DFT results

HISS predicts that the (001) surface of Nb6Mo5Mn (Immm) (13.4 Å film) has a calculated band-gap energy of 0.00 eV.
HSE06 gives BaAgF6 (C2/m) a calculated band-gap energy of 0.00 eV.
r²SCAN predicts that the ScPtSn (110) surface (F-43m, No. 216) (film thickness 9.0 Å) has a calculated band-gap energy of 0.00 eV.
HSEsol predicts that the (001) surface of Mo2IrNiGe2 (P-4m2) (6.3 Å film) has a calculated band-gap energy of 0.00 eV.
HSE06 gives Au6Ag5Ge (Immm) a calculated band-gap energy of 0.00 eV.
r²SCAN gives the (110) surface of WCr (Pm-3m) (4.2 Å film) a calculated band-gap energy of 0.00 eV.
TM gives PdCu2Al (F-43m, No. 216) a calculated band-gap energy of 0.00 eV.
HSE06 predicts that the MgHf2Ir3 (101) surface (P4/mmm, No. 123) (film thickness 12.0 Å) has a calculated band-gap energy of 0.00 eV.
HSE12s predicts that Mn2FePtNi8 (Cm) has a calculated band-gap energy of 0.00 eV.
HSE06 gives LaRu2AlO6 (Pmn21, No. 31) a calculated band-gap energy of 0.00 eV.
HSE06 predicts that WP4 (C2/c, No. 15) has a calculated band-gap energy of 0.00 eV.
r²SCAN+rVV10 predicts that the (0001) surface of Mn2Ga2Si (P-3m1) (10.0 Å film) has a calculated band-gap energy of 0.00 eV.
HSE12 gives a sheet of In2Po5 (C2/m) (2 layers) a calculated band-gap energy of 1.33 eV.
TM predicts that the Mg4Pt2Ag (10-11) surface (R-3m, No. 166) (film thickness 11.5 Å) has a calculated band-gap energy of 0.00 eV.
LDA predicts that CuZnAs (F-43m, No. 216) has a calculated band-gap energy of 0.00 eV.
PBEsol gives Hf2TiNi (P4/mmm) a calculated band-gap energy of 0.00 eV.
HSE06 gives Ba4CuAu3As4 (Imm2, No. 44) a calculated band-gap energy of 0.00 eV.
PBEsol gives the Cu2FeAlO4 (10-10) surface (P-3m1, No. 164) (film thickness 7.3 Å) (remark: doubtful: the run may have ended in a false, metastable or unconverged electronic or spin state) a calculated band-gap energy of 0.00 eV.
r²SCAN predicts that the YbAu2 (110) surface (I4/mmm, No. 139) (film thickness 5.2 Å) has a calculated band-gap energy of 0.00 eV.
HSE06 predicts that the ordered Cd0.6Hg0.4S0.8Te0.2 (100) surface (Imm2, No. 44) (film thickness 8.5 Å) has a calculated band-gap energy of 1.56 eV.
HSE06 gives Co5InRhNi (Pm, No. 6) a calculated band-gap energy of 0.00 eV.
HISS predicts that ordered Hg0.2Zn0.8Se0.4Te0.6 (R3m, No. 160) has a calculated band-gap energy of 0.92 eV.
HSE12s gives the W7Mo5 (100) surface (C2/m, No. 12) (film thickness 20.0 Å) a calculated band-gap energy of 0.00 eV.
optPBE-vdW predicts that a film, in (001) orientation, of Au2Al (roughly 11 angstroms thick) has a calculated band-gap energy of 0.00 eV.
HSE03 gives In2B2As3Sb (P1, No. 1) a calculated band-gap energy of 0.00 eV.
LDA gives ordered InCl0.6I0.4 (C2/m, No. 12) a calculated band-gap energy of 1.22 eV.
B3PW91 predicts that SnSi2Ge3 (C2221) has a calculated band-gap energy of 1.35 eV.
HISS+SOC predicts that a film, in (10-10) orientation, of MgScCu2 (thickness: approx. 11 Å, indexing: ordered cell, substitution: Ag for outermost Cu) has a calculated band-gap energy of 0.00 eV.
HSE12 predicts that ZnNa2SiSe4 (Fmm2, No. 42) has a calculated band-gap energy of 2.37 eV.
rSCAN gives silver hexafluoroantimonate (AgSbF6) (Fm-3m, No. 225) a calculated band-gap energy of 2.06 eV.
HISS predicts that a film, in (001) orientation, of ScNiAl2 (roughly 13 angstroms thick) has a calculated band-gap energy of 0.00 eV.
GW (G0W0 from PBE) predicts that zircon-type scandium vanadate (I41/amd, No. 141) has a calculated band-gap energy of 4.77 eV. In experiments on ScVO4 (I41/amd), the optical gap is 3.49 eV (77 K, lowest band of the luminescence excitation spectrum).